First-principles data

Calculations on ordered Os2Ge0.5Si2.5 (#18) with DFT (r2SCAN) yield a net moment of 0.0 μB per atom.
With DFT (r2SCAN), we obtain for ordered HfGe0.125Si0.875 (#6) a mean energy of a set of vacancies of 2.05 eV.
With optB86b-vdW, we obtain for Ga3Te2S (Cm) a volume of 28 Å³ per atom.
With r2SCAN+rVV10, we obtain for the (10-17) surface of Ca3Cd2As2Se2 (R-3m) a surface energy of 0.6 J/m².
Calculations on the (001) surface plane of Ga2 Ge1 Se4 (#4) with r2SCAN+rVV10 yield an ionization potential of 5.7 eV.
With DFT (r2SCAN), we obtain for Ac2 S7 Si2 (#2) an energy above competing phases of -1 meV/atom.
Calculations on Ga19 K13 S32 (#1) with r2SCAN+rVV10 yield a shear modulus of 15 GPa and a Young's modulus of 39 GPa.
With DFT (r2SCAN), we obtain for PoO2 (polonium(IV) oxide) (#225) a volume of 14 Å³ per atom. In experiments on it, the volume is 14.93 Å³/atom (diffraction).